Computed values

r2SCAN+rVV10 gives La3Se2S (I4/mmm) an enthalpy of formation of -2.33 eV/atom.
r2SCAN predicts that Sr2Pd6Ge (Fm-3m) has a Fermi-level density of states of 0.35 per eV per atom.
r2SCAN predicts that orthorhombic Y3Co4Ge4 (Immm) has a mean Bader effective charge QB of Y of 1.65 e, a mean Bader effective charge QB of Co of -0.24 e and a mean Bader effective charge QB of Ge of -1.00 e.
r2SCAN predicts that orthorhombic LiSrN (Pnma) has a Sr quadrupolar coupling constant CQ (absolute value) of 58.6 MHz, a max. NQR freq. (Sr) of 9.65 MHz, an electric field gradient (EFG) Vzz at nitrogen nuclei of 0.76 ×10²¹ V/m², a nitrogen electric field gradient (EFG) asymmetry parameter of 0.50, a N quadrupolar coupling constant CQ (absolute value) of 0.376 MHz and a max. NQR freq. (N) of 0.329 MHz.
r2SCAN gives monoclinic Zr2TiFe4As4 (Pm) a V/N of 16.3 Å3/atom.
r2SCAN predicts that monoclinic Sr2RuN3 (C2/c) has a Sr 4d contribution to N(EF) in states per eV per Sr atom of 0.21, a Ru 4d contribution to N(EF) in states per eV per Ru atom of 1.20 and a N 2p contribution to N(EF) in states per eV per N atom of 0.40.
r2SCAN gives VO(AsO4) (Pna21) a V/N of 13.5 Å3/atom. Measurements on VO(AsO4) (P21/c) find a volume of 11.92 Å³/atom (298 K, diffraction).
r2SCAN shifted to the HSE06 gap predicts that monoclinic NaNb13O33 (C2/m) has a n(589 nm) at 5° from the a axis of 2.17, a refractive index at 589 nm for light polarized along b of 2.23 and a refractive index at 589 nm for light polarized nearly perpendicular to the ab plane of 2.26.
r2SCAN + SOC gives rhombohedral Bi2MgTe4 (R-3m) a valence-band spin splitting Δv of 0.00 meV, an α (VB spin splitting) of 0.00 eV Å, a conduction band spin-splitting energy of 0.00 meV and a spin-splitting coefficient α for conduction electrons of 0.00 eV Å.
r2SCAN+U gives rhombohedral ScAlCr2O6 (R3) an enthalpy of formation of -2.98 eV/atom.
r2SCAN shifted to the HSE06 gap predicts that Li3TbDy2S6 (C2/m) has a refractive index n for 589 nm light polarised normal to (001) of 2.37, a refractive index at 589 nm for light polarized along b of 2.48 and an a-axis refractive index at 589 nm of 2.48.
r2SCAN+rVV10 gives monoclinic CaN2Cl2 (C2/m) a nearest-neighbour spacing d(N–N) of 1.09 Å and a minimum calcium–chlorine bond distance d_min of 2.74 Å.
r2SCAN predicts that Ti3Ag2In3 (Immm) has a calculated E_gap of 0.00 eV.
r2SCAN gives BaNi3Cu2 (P6/mmm) a Fermi-level density of states of 0.74 per eV per atom.
r2SCAN predicts that PuCoGa (P-62m) has a Pu-projected spin moment magnitude from a calculation with spin-orbit coupling of 4.38 Bohr magnetons and a spin contribution to the total magnetic moment with SOC of 4.07 μB per formula unit.
r2SCAN gives tetragonal Ti2NbGa2 (P4/mbm) an enthalpy of formation of -0.43 eV/atom.